tetragonal Sr2Pd3Sb4 [No. 115] by PBEsol+SOC -> density of states within about 0.2 eV of the Fermi energy 0.412 states/eV per atom
Ca2P2O7 [C2/m] by r2SCAN meta-GGA -> average volume per atom 13.0 A^3/atom; vs measured: Ca2P2O7 (P41): volume = 12.27 Å³/atom (diffraction)
monoclinic Ba2InSbP [No. 11], pressure: 0.5 GPa by r2SCAN meta-GGA -> longest P bond length in the first coordination shell 2.508 Å, volume change -1.751 %
PdCo6Au2In3 [P3m1] by DFT (PBEsol) -> total magnetic moment per atom 0.75 μ_B/atom
orthorhombic Co2NiCuAl4 [No. 25] by OFR2 (remark: doubtful: it includes the strain energy of another functional's geometry) -> formation energy from the elements -0.52 eV per atom
Hf3Co8Cu [R3m] by r2SCAN meta-GGA -> formation energy from the elements -0.24 eV per atom
tetragonal Lu2Ni3MnGe4 [No. 115] by DFT-LDA (remark: doubtful) -> total magnetic moment per atom 0.15 μ_B/atom
BaSrPCl [R3m] by optB88-vdW -> single-crystal elastic constant C33 45.06 GPa, single-crystal elastic constant C44 23.09 GPa, ν (Hill average) 0.258, polycrystalline longitudinal elastic wave velocity vl 4.056 km/s, transverse sound velocity vt of the polycrystalline aggregate 2.318 km/s, Debye temperature ΘD from the average sound velocity 240.4 K
PtAlIn [P4/nmm] by SevenNet-0 (machine-learned potential) -> average volume per atom 20.0 A^3/atom
orthorhombic Ni5Cu3 [No. 65] by r2SCAN+rVV10 -> formation energy from the elements 0.06 eV per atom
NiGaF5 [Immm] by DFT (PBEsol) -> average volume per atom 12.6 A^3/atom
InGaAl8As4P6 [Pm], +1.5% biaxial strain in the (001) plane by GFN1-xTB (tight binding) -> strain-induced change in total energy 3.846 meV atom⁻¹, average in-plane stress (tensile positive) 1.868 GPa
tetragonal BeHgSi2As4 [No. 82] by HSE06 hybrid DFT -> calculated smallest valence-to-conduction band gap at the same k-point 1.861 eV
orthorhombic CaRhCoSnSi [No. 44] by vdW-DF2 -> density of states within about 0.2 eV of the Fermi energy 0.445 states/eV per atom
cubic InTe2 [No. 205] by MS-B86bl -> density of states within about 0.4 eV of the Fermi energy 0.486 states/eV per atom
orthorhombic In5Bi3S3 [No. 25] by DFT (PBEsol) -> average volume per atom 34.8 A^3/atom
Mg2Hg3Se5 [I-4m2] by DFT (PBEsol) -> min. optical phonon freq. at Γ (imag. as negative) 21.52 cm-1, lowest photon energy hν with α ≥ 10 μm⁻¹ 1.800 eV, optical reflectance for 589 nm light 31.35 %, index of refraction n for 589 nm light 3.291, extinction coefficient κ (λ = 589 nm) 0.872, index of refraction n for 193 nm light 2.126
triclinic C10H10Cl2HgN6O2 [No. 2] by r2SCAN+D3(BJ) (remark: doubtful) -> CBM effective mass 5.72 m_e
trigonal IrSeF [No. 156] by HSE06+D3 -> single-crystal elastic constant C33 31.48 GPa, single-crystal elastic constant C44 13.58 GPa, ν (Hill average) 0.249
rhombohedral ordered Ba0.5Sr0.5SnF6 [No. 166] by r2SCAN meta-GGA -> mh* (harmonic average over directions) 3.185 m_e
trigonal W2NbS5Te [No. 156] by PBEsol+DMFT -> largest local d moment surviving at long times in the paramagnet 0.225 μB, largest unscreened (instantaneous) d-shell local moment 1.691 μB, QP mass enhancement 1.129
tetragonal SrWPO2 [No. 123], pressure: 4 GPa by mBEEF -> average volume per atom 15.2 A^3/atom
2H-NbSe2 [No. 194] by vdW-DF3-opt1 -> calculated energy band gap 0.00 eV; vs measured: band gap = 0 eV (a metal, no gap)
orthorhombic Nb3Mo13 [No. 38], -2.4% equibiaxial strain in (001) by CHGNet 0.3.0 (machine-learned potential) -> strain-induced change in total energy 10.81 meV atom⁻¹, average in-plane stress (tensile positive) -4.897 GPa